Simulation summary

* MgHgSe2 (P3m1), on the lattice of MgHgS2: DFT-r2SCAN (remark: without LO-TO splitting) highest-frequency Γ mode without LO–TO splitting 348 cm⁻¹
* A15 Mo3Sn (Pm-3n), -1% biaxial strain parallel to (001): DFT-HSE06 (remark: without LO-TO splitting) highest-frequency Γ mode without LO–TO splitting 262 cm⁻¹
* ZrTiPd (P4/nmm): PET-OMat-S (machine-learned potential) (remark: doubtful: it relaxed to a cell whose proportions differ from the given one's by over 8%; without LO-TO splitting) highest-frequency Γ mode without LO–TO splitting 284 cm⁻¹
* Ga5P4Sb (R3m): DFT-r2SCAN (remark: without LO-TO splitting) highest-frequency Γ mode without LO–TO splitting 381 cm⁻¹
* tetragonal ZrTiPt2Si2 (P-4m2), -4.5% biaxial strain parallel to (001): DFT-r2SCAN (remark: without LO-TO splitting) highest-frequency Γ mode without LO–TO splitting 365 cm⁻¹
* stannite Cu2HgSnTe4, +0.75% shear, axes [110] and [001]: DFT-r2SCAN (remark: without LO-TO splitting) highest-frequency Γ mode without LO–TO splitting 186 cm⁻¹
* monoclinic AgAl7 (P2/m): DFT-PBEsol (remark: without LO-TO splitting) highest-frequency Γ mode without LO–TO splitting 331 cm⁻¹
* B2 NiAl (Pm-3m), +4.5% shear, axes [001] and [110]: optB88-vdW (remark: without LO-TO splitting) highest-frequency Γ mode without LO–TO splitting 313 cm⁻¹
* tetragonal ordered AlP0.75Sb0.25 (I-42m): DFT-PBEsol (remark: without LO-TO splitting) highest-frequency Γ mode without LO–TO splitting 426 cm⁻¹
* cubic Cu3PSe4 (P-43m): SevenNet-l3i5 (machine-learned potential) (remark: without LO-TO splitting) highest-frequency Γ mode without LO–TO splitting 272 cm⁻¹
* rock-salt GaN (Fm-3m), (111)-plane biaxial strain: -3%, cell clamped out of plane: DFT-PBEsol (remark: without LO-TO splitting) highest-frequency Γ mode without LO–TO splitting 320 cm⁻¹ [lab value: unstrained GaN (F-43m): highest zone-centre phonon 552 cm⁻¹]
* trigonal HfSSe (P3m1), 4 GPa: PET-OMat-S+D3(BJ) (machine-learned potential) (remark: without LO-TO splitting) highest-frequency Γ mode without LO–TO splitting 343 cm⁻¹
* CsCl-type VRu: DFT-r2SCAN (remark: doubtful; without LO-TO splitting) highest-frequency Γ mode without LO–TO splitting 70 cm⁻¹
* Mo2Cr3Fe (R-3m), at 8 GPa: DFT-HSE06 (remark: without LO-TO splitting) highest-frequency Γ mode without LO–TO splitting 379 cm⁻¹
* TiAs (P-6m2): DFT-r2SCAN (remark: without LO-TO splitting) highest-frequency Γ mode without LO–TO splitting 257 cm⁻¹
* Cs2NaCdF6 (Fm-3m): DFT-PBEsol (remark: without LO-TO splitting) highest-frequency Γ mode without LO–TO splitting 393 cm⁻¹
* TiIrCoIn (F-43m): DFT-r2SCAN (remark: without LO-TO splitting) highest-frequency Γ mode without LO–TO splitting 223 cm⁻¹
* rhombohedral In3Ga2AsSb4 (R3m), -2.25% uniaxial deformation along [0001]: SOGGA (remark: without LO-TO splitting) highest-frequency Γ mode without LO–TO splitting 244 cm⁻¹
* In2Al3PAs4 (I-4m2), at 8 GPa: r²SCAN+D3(BJ) (remark: without LO-TO splitting) highest-frequency Γ mode without LO–TO splitting 456 cm⁻¹
* orthorhombic BaTl2 (Imma): DFT-PBEsol (remark: without LO-TO splitting) highest-frequency Γ mode without LO–TO splitting 102 cm⁻¹
* MgZnSe2 (R-3m): WC (remark: without LO-TO splitting) highest-frequency Γ mode without LO–TO splitting 280 cm⁻¹
* C15 TaCr2, -2% uniaxial deformation along [111]: DFT-HSE06 (remark: without LO-TO splitting) highest-frequency Γ mode without LO–TO splitting 423 cm⁻¹
* tetragonal ordered CdS0.6Se0.4 (I-4m2), +2% [001] uniaxial strain, lateral dimensions fixed: DFT-r2SCAN (remark: without LO-TO splitting) highest-frequency Γ mode without LO–TO splitting 277 cm⁻¹
* tetragonal ZrIrPtZn (I-4m2): DFT-PBEsol (remark: without LO-TO splitting) highest-frequency Γ mode without LO–TO splitting 229 cm⁻¹